Comparing methods with experiment: lattice constant c

LaY2Ni9 (R-3m)
- calculated, r²SCAN: 24.25 Å
- measured: 24.507 Å (X-ray diffraction)

Ca6FeN5 (P63/mcm)
- calculated, r²SCAN: 12.18 Å
- measured: 12.332 Å

InTe (I4/mcm)
- calculated, GGA-PBEsol: 7.053 Å
- measured: 7.136 Å (B37)
- measured: 7.139 Å (TlSe type, tetragonal)
- measured: 7.12 Å (TlSe type (B37))

AmOBr (P4/nmm)
- calculated, GGA-PBEsol: 8.064 Å
- calculated, rev-vdW-DF2: 7.824 Å
- measured: 7.644 Å (diffraction)

La7Ir3 (P63mc)
- calculated, GGA-PBE: 6.575 Å
- calculated, r²SCAN: 6.62 Å
- measured: 6.473 Å (D10_2)
- measured: 6.478 Å (hexagonal Th7Fe3-type, powder x-ray diffraction)
- measured: 6.469 Å (hexagonal Th7Fe3 type, diffraction)

UPdIn (P-62m)
- calculated, GGA-PBEsol: 4.223 Å
- measured: 4.096 Å (Fe2P type)
- measured: 4.093 Å (Fe2P type)

NbCrN (P4/nmm)
- calculated, GGA-PBE: 7.368 Å
- calculated, GGA-PBEsol: 7.269 Å
- calculated, r²SCAN: 7.359 Å
- measured: 7.391 Å (Z-phase)

CS14 (R-3m)
- calculated, HSE06+D3: 11.88 Å
- calculated, r2SCAN+D3(BJ): 11.54 Å
- measured: 11.551 Å (rhombohedral, single crystal, X-ray diffraction)

21R-ZnS (R3m)
- calculated, GGA-PBE: 66.14 Å
- measured: 65.52 Å (21R, hexagonal axes)

VGe2 (P6222)
- calculated, GGA-PBEsol: 6.557 Å
- calculated, r²SCAN: 6.563 Å
- measured: 6.634 Å (C40 (CrSi2 type), metastable, synthesized at high pressure, X-ray powder diffraction)

MgZn2-type TmRe2
- calculated, GGA-PBEsol: 8.639 Å
- measured: 8.761 Å (MgZn2 type (C14))

Chevrel-phase NpMo6Se8 (R-3)
- calculated, GGA-PBEsol: 11.85 Å
- measured: 11.91 Å (rhombohedral, hexagonal axes)